Calculated properties

When CaCdF4 (space group P4/mmm) is calculated with PET-MAD-S 1.6 (machine-learned potential), the V/N is 13.2 Å3/atom. We ran GFN1-xTB (tight binding) on Ga10AlSbP12 (space group P1) and found that its V/N is 22.7 Å3/atom. We ran r2SCAN on Na4Ni2AlGaF14 (space group C2/m) (remark: not the ground state) and found that its V/N is 11.9 Å3/atom. When ZnLaCsTe₃ (space group Cmcm, No. 63) is calculated with PET-MAD-S 1.6 (machine-learned potential), the V/N is 39.5 Å3/atom. Experiment gives it a volume of 37.97 Å³/atom (153 K, diffraction). When Ge is calculated with GFN1-xTB (tight binding), the V/N is 24.4 Å3/atom. Experiment gives it a volume of 22.64 Å³/atom (298 K, diffraction). We ran PBE on WHfO₄ (space group Pc, No. 7) and found that its V/N is 11.2 Å3/atom. We ran SevenNet-l3i5 (machine-learned potential) on IrCoSi2 (space group P21) and found that its V/N is 12.3 Å3/atom. We ran PBE on WIn (space group Pm3̄m, No. 221) and found that its V/N is 18.3 Å3/atom. When Ge2Bi2Te5 (space group Cm) is calculated with PET-OMat-S (machine-learned potential), the V/N is 34.2 Å3/atom. We ran MACE-MPA-0 (machine-learned potential) on NbScSrBaO₆ (space group P4/nmm, No. 129) and found that its V/N is 14.2 Å3/atom. When LiNaSiH₆ (space group F4̄3m, No. 216) is calculated with MACE-MPA-0 (machine-learned potential), the V/N is 10.2 Å3/atom. When ordered Sn₀.₃₇₅Si₀.₆₂₅ (space group P4̄3m, No. 215) is calculated with PBEsol, the V/N is 25.0 Å3/atom. When ordered Hf₀.₂₅Ti₀.₂₅Zr₀.₅O₂ (space group C222, No. 21) is calculated with vdW-DF-cx, the V/N is 13.5 Å3/atom. When ZrSiC₂ (space group P6₃mc, No. 186) is calculated with MACE-MPA-0 (machine-learned potential), the V/N is 13.5 Å3/atom. When Fe₂PbS₃ (space group Cmcm, No. 63) is calculated with PBE, the V/N is 18.9 Å3/atom. When Pb₂BaAs₂O₈ (space group P1, No. 1) is calculated with PBEsol, the V/N is 15.3 Å3/atom.